First-principles data

When WMoN<sub>2</sub> (P6<sub>3</sub>/mmc, No. 194) is calculated with DFT-PBEsol, the density of states N(E) averaged over approximately E<sub>F</sub> ± 0.2 eV is 0.344 states/eV per atom, the Voigt–Reuss–Hill shear modulus is 220.9 GPa, the VRH Young's modulus is 559.4 GPa, the C<sub>11</sub> is 654.8 GPa, the C<sub>12</sub> is 259.8 GPa and the C<sub>13</sub> is 239.2 GPa. When Cd<sub>4</sub>HgSe<sub>5</sub> (P3m1, No. 156) (biaxial ε<sub>∥</sub> = +1.2%, (0001) plane) is calculated with DFT-PBEsol, the calculated VBM–CBM gap is 0.0 eV. When TiNbO<sub>4</sub> (I-4m2, No. 119) is calculated with DFT-PBEsol, the V/N is 12 Å³/atom. We ran DFT-PBEsol on FeSi-type RuGe and found that its melting temperature is 1642 K. In the lab, RuGe (P213) shows a melting point of 1778 K (differential thermal analysis). When Li2MgMn3O8 (R-3m) (-1.6% biaxial strain in the (0001) plane) is calculated with DFT-PBEsol, the net magnetic moment μ is 0.6 μB/atom. Experiment gives Li2MgMn3O8 (P4332) a net moment of 0.643 μB/atom (roughly, at 1.8 K, by magnetisation measurements, on a polycrystal). We ran DFT-PBE on InGa<sub>3</sub>AlP<sub>5</sub> (Imm2, No. 44) and found that its harmonic mean of the directional hole effective masses is 0.234 m_0. When a 2D form of TiVO<sub>4</sub> (in-plane uniaxial ε = -0.75%, ⊥ shortest lattice translation) is calculated with DFT-PBEsol, the electron work function is 6.3 eV. We ran BLYP on BeMnSeS (Pmm2) (remark: not the ground state) and found that its net magnetic moment μ is 1.2 μB/atom. When PbCoAsO5 (C2/m) is calculated with DFT-r2SCAN, the net magnetic moment μ is 0.0 μB/atom. When Sc2OSeTe (P1) is calculated with DFT-PBEsol, the V/N is 19 Å³/atom. We ran PBE0 on barium carbonate (BaCO<sub>3</sub>) (P6<sub>3</sub>/mmc, No. 194) and found that its calculated VBM–CBM gap is 6.4 eV. When BaPbNiO<sub>3</sub> (Imm2, No. 44) (P = 2.5 GPa) is calculated with MS2, the calculated E<sub>g</sub>^dir is 0.788 eV. When CrNbS<sub>2</sub>O<sub>10</sub> (P4, No. 75) (under uniaxial strain of +3% in the [100] direction) is calculated with SevenNet-0 (machine-learned potential) (remark: doubtful: the cells may differ in a second way, such as a distortion that only some of them made, so their differences needn't come from the stated change), the strain-induced change in total energy is 6.092 meV/atom and the stress along the uniaxial loading direction (positive for tension) is 4.356 GPa. We ran DFT-r2SCAN on In<sub>2</sub>AlAsSb<sub>2</sub> (P3m1, No. 156) (+3% (0001) biaxial strain, out-of-plane dimension fixed) and found that its lowest q = 0 optical phonon frequency ν<sub>opt</sub> (minus sign if imaginary) is 39.23 cm⁻¹. We ran DFT-r2SCAN on AlGa<sub>2</sub>N<sub>3</sub> (P3m1, No. 156) and found that its Voigt–Reuss–Hill shear modulus is 118.4 GPa, its VRH Young's modulus is 297.2 GPa, its C<sub>11</sub> is 401.9 GPa, its C<sub>12</sub> is 120.4 GPa and its C<sub>13</sub> is 86.49 GPa. We ran SevenNet-l3i5 (machine-learned potential) on Ni<sub>3</sub>Sb (Pm-3m, No. 221) and found that its Voigt–Reuss–Hill shear modulus is 56.49 GPa, its VRH Young's modulus is 152.2 GPa, its C<sub>11</sub> is 231.7 GPa, its C<sub>12</sub> is 132.8 GPa, its C<sub>44</sub> is 61.77 GPa and its Poisson's ratio (Voigt–Reuss–Hill average) is 0.347. We ran PET-OMat-S (machine-learned potential) on MgZnO<sub>2</sub> (P3m1, No. 156) and found that its V/N is 12 Å³/atom. When Pb<sub>2</sub>MgS<sub>2</sub>Se (P-3m1, No. 164) is calculated with DFT-PBEsol, the V/N is 24 Å³/atom. When MgCoO2 (P3m1) is calculated with rigid-ion Morse (force field) (remark: not the ground state), the Voigt–Reuss–Hill shear modulus is 31.41 GPa, the VRH Young's modulus is 86.51 GPa, the C<sub>11</sub> is 170.6 GPa, the C<sub>12</sub> is 111.3 GPa, the C<sub>13</sub> is 98.68 GPa and the C<sub>33</sub> is 124.0 GPa. We ran PET-OMat-S (machine-learned potential) on Ti<sub>4</sub>S<sub>5</sub>TeSe<sub>2</sub> (Cm, No. 8) and found that its formation energy per atom is -1.1 eV atom⁻¹. We ran WC on PtPd<sub>4</sub>CoSi<sub>3</sub> (Pm, No. 6) (+4.5% [001]/[010] shear strain) and found that its net magnetic moment μ is 0.1 μB/atom. When Hg<sub>2</sub>PBr (P3m1, No. 156) is calculated with DFT-PBE (remark: doubtful), the formation energy per atom is 0.0 eV atom⁻¹. We ran DFT-r2SCAN on Ag<sub>2</sub>CuNi (P4/mmm, No. 123) (P = 16 GPa) and found that its density of states N(E) averaged over approximately E<sub>F</sub> ± 0.2 eV is 0.469 states/eV per atom. We ran SevenNet-l3i5 (machine-learned potential) on Ge<sub>3</sub>Sb<sub>4</sub> (I-43d, No. 220) and found that its lowest q = 0 optical phonon frequency ν<sub>opt</sub> (minus sign if imaginary) is 17.34 cm⁻¹. When cuprite red copper oxide is calculated with DFT-r2SCAN, the harmonic mean of the directional hole effective masses is 0.430 m_0. In the lab, it shows a hole mass of 0.7 m_e. We ran DFT-PBE on Ba2ZrNbO6 (P4/mmm) and found that its formation energy per atom is -3.0 eV atom⁻¹. We ran DFT-PBEsol on CdBe<sub>2</sub>N<sub>2</sub> (P-3m1, No. 164) (at the lattice parameters of MgBe<sub>2</sub>N<sub>2</sub>) and found that its static k value is 13. When Hf<sub>4</sub>CN<sub>3</sub> (Pm-3m, No. 221) is calculated with DFT-PBEsol, the V/N is 12 Å³/atom. We ran LDA (VWN) on FeCo2Ni (Pmm2) (on the lattice of FeCo2Pd) and found that its net magnetic moment μ is 1.6 μB/atom. When CdMn<sub>3</sub>Te<sub>4</sub> (P-3m1, No. 164) (in the ferromagnetic phase) is calculated with DFT-r2SCAN, the density of states N(E) averaged over approximately E<sub>F</sub> ± 0.4 eV is 0.358 states/eV per atom, the spin polarization around the Fermi energy is 13.44 % and the maximum local spin moment is 4.345 μB. We ran DFT (LDA) on copper(II) metaarsenite (CuAs<sub>2</sub>O<sub>4</sub>) (P4<sub>2</sub>/mbc, No. 135) (remark: doubtful: the run may have ended in a false, metastable or unconverged electronic or spin state) and found that its calculated VBM–CBM gap is 0.0 eV. We ran LAK on Sc<sub>2</sub>LuAlO<sub>6</sub> (P-6m2, No. 187) and found that its calculated E<sub>g</sub>^dir is 4.257 eV.